We ran r2SCAN on mitrofanovite Pt3Te4 (R-3m) and found that its lattice constant a is 4.009 Å and its unit-cell edge length c is 36.95 Å. In experiments on it, a = 3.988, c = 35.39 Å (diffraction). We ran r2SCAN on tetragonal Hf12ZrAl3 (P4/mmm) and found that its lattice constant a is 4.364 Å and its unit-cell edge length c is 17.50 Å. When a (001)-oriented film of TiNiCu2 (approximately 10 Å in thickness, {001}-oriented with respect to the parent tetragonal axes) is calculated with PBEsol, the lattice constant a is 3.064 Å, the ⟨dNN⟩ is 2.511 Å and the distance between the outermost atomic planes is 9.268 Å. When sulfur incorporated on the tellurium sublattice in rhombohedral GaBiTe2 (R-3m) (1 out of 14) is calculated with r2SCAN, the lattice constant a is 4.428 Å and the mean dopant–neighbour distance over the 6 closest atoms is 2.919 Å. We ran r2SCAN on SrPd (P21/m) and found that its lattice constant a is 4.258 Å, its unit-cell parameter b is 4.516 Å, its unit-cell edge length c is 6.060 Å, its calculated density is 5.908 g/cc, its ⟨dNN⟩ is 2.980 Å and its mean interatomic distance between strontium and its 7 nearest neighbouring atoms is 3.211 Å. We ran r2SCAN on trigonal TaNbW4 (P-3m1) and found that its lattice constant a is 4.527 Å, its unit-cell edge length c is 5.564 Å, its calculated density is 16.97 g/cc, its ⟨dNN⟩ is 2.768 Å and its minimum distance between any two atoms is 2.762 Å. When tetragonal YAsTe (P4/nmm) is calculated with r2SCAN, the lattice constant a is 4.065 Å and the unit-cell edge length c is 9.175 Å. When Si substituting for Sb (site 1 of 2) in Al2AsSb (Pmm2) (1 in 12) is calculated with r2SCAN, the lattice constant a is 4.154 Å, the unit-cell parameter b is 12.61 Å, the unit-cell edge length c is 5.892 Å, the mean dopant–neighbour distance over the 4 closest atoms is 2.436 Å and the volume change per atom is -1.125 %. We ran r2SCAN on Zr3Ni8Al (Cm) and found that its lattice constant a is 8.361 Å, its unit-cell parameter b is 4.827 Å and its unit-cell edge length c is 8.371 Å. When cubic Zr4Ru7Ge6 (Im-3m) is calculated with r2SCAN, the lattice constant a is 8.137 Å. When lanthanum incorporated on the strontium sublattice in rhombohedral BaSrNCl (R3m) (1 out of 7) is calculated with r2SCAN, the lattice constant a is 3.964 Å, the unit-cell edge length c is 22.08 Å, the mean dopant–neighbour distance over the 3 closest atoms is 2.418 Å and the volume change per atom is -0.924 %. When magnesium incorporated on the silver sublattice in monoclinic Ag2MnF5 (C2/c) (1 out of 8) is calculated with HSE06, the lattice constant a is 11.31 Å, the unit-cell parameter b is 5.479 Å, the unit-cell edge length c is 8.012 Å, the mean dopant–neighbour distance over the 8 closest atoms is 2.388 Å and the volume change per atom is -1.871 %.